Compound	Space group	Case	Theory	Remark	Result	experiment
HfZrCaBaO6	F-43m, cubic	-	HSE06@PBE	-	calculated band gap 5.31 eV	-
δ′-NbN	-	(10-10) slab, 12.8-Å-thick slab	r²SCAN	-	WF 3.65 eV	NbN (phase not stated): work function = 3.92 eV
AlYLiSi2	Imm2, orthorhombic	neutral lithium-on-aluminum antisite, simulation box of 35 atoms	GGA-PBE	-	mean outward NN displacement Δr around the defect -0.011 angstrom; max. displacement of host atoms 0.053 angstrom	-
Sn6Ge3Pb2Si	C2, monoclinic	-	WC	-	average DOS within approximately ±0.4 eV of the Fermi level 0.150 states/eV per atom	-
CuPt-ordered In2PAs	-	-	PBE+D3	doubtful: it includes the strain energy of another functional's geometry	formation energy from the elements -0.23 eV per atom	-
wurtzite BP	P63mc	(10-10) surface, 8.3 Å film	GGA-PBE	-	VBM depth below vacuum 5.15 eV	-
Cu2O	Pn-3m, cubic	nickel substituting for copper, 1/16 substitution	AM05	doubtful: it includes the strain energy of another functional's geometry	substitution energy 0.62 eV	-
AlGaInP3	Cm, monoclinic	(010) slab, 3.9-Å-thick slab	GGA-PBEsol	-	mean distance to the closest neighbouring atom 2.327 angstrom; extent of the slab's atomic coordinates along the surface normal 2.445 angstrom; shortest nearest-neighbor distance 2.282 angstrom	-
K5Cl3Br2	C2/m, monoclinic	neutral bromine-on-chlorine antisite (site 2 of 2), simulation box of 30 atoms	GGA-PBE	-	mean outward NN displacement Δr around the defect 0.072 angstrom; max. displacement of host atoms 0.089 angstrom	-
NbAlAs2Br2	Pm, monoclinic	two-dimensional structure, 2 ML	WC	doubtful	VBM depth below vacuum 5.38 eV	-
In6As3Sb2P	P31m, trigonal	-	r2SCAN+D3(BJ)	-	formation energy from the elements -0.29 eV per atom	-
bronze-phase TiO2	-	(001) slab, 19.0-Å-thick slab	GGA-PBE	-	VBM depth below vacuum 6.91 eV	TiO2 (P42/mnm): ionisation energy = 7.36 eV (single crystal, (001) face, photoelectron spectroscopy)
tetragonal HfO2	-	(100) slab, 9.0-Å-thick slab	PET-OMat-S (machine-learned potential)	-	specific surface energy 1.47 J m-2	-
SnGe2O6	C2	Ag substituting for Sn, 1 in 4	RPBE	doubtful: it includes the strain energy of another functional's geometry	substitution energy 7.08 eV	-
SiO2	Pna21, orthorhombic	(010) slab, 10.7-Å-thick slab	r²SCAN	-	specific surface energy 2.16 J m-2	SiO2 (amorphous): mean surface energy = 0.259 J/m² (296 K, heat of solution)
CaSrGe	Pnma, orthorhombic	(001) slab, 9.2-Å-thick slab	HSE06@PBE	-	electron affinity χ 2.29 eV	-